Calculated properties

TiTaW2Mo4 (R-3m), -1% biaxial strain in the (0001) plane / EAM (force field) / average volume per atom: 16.1 A^3/atom
γ-pentatantalum trisilicide / r2SCAN meta-GGA / average volume per atom: 15.9 A^3/atom; vs experiment: Ta5Si3 (I4/mcm): volume = 15.44 Å³/atom (diffraction)